Computed values

| crystal | space group | case | method | volume [Å³ per atom] | measured |
|---|---|---|---|---|---|
| Hf5ZrZn2O2 | Amm2 | - | GGA-PBEsol | 16.0 | - |
| LaTa₂Ge₂ | I4/mmm | under biaxial strain of -1.5% in the (100) plane | PET-OMAD-S (machine-learned potential) | 20.1 | - |
| AlB2-type TaB2 | P6/mmm | -1.5% biaxial strain in the (10-10) plane | GGA-PBEsol | 8.9 | unstrained TaB2 (P6/mmm): volume 8.93 Å³/atom (diffraction) |
| Hf₂OsPdP₂ | P-4m2 | - | r2SCAN meta-GGA | 17.8 | - |
| Ca₂HfFeO₆ | Fm-3m | - | rMS-RPBEl | 11.9 | - |
| Nb₆Co₅Cu | Immm | - | GGA-PBEsol | 14.2 | - |
| RuNiAl₂ | P4/mmm | under biaxial strain of +1% in the (100) plane | r2SCAN meta-GGA | 12.7 | - |
| Pb5S2SeTe2 | I4mm | - | PET-MAD-S 1.6 (machine-learned potential) | 31.3 | - |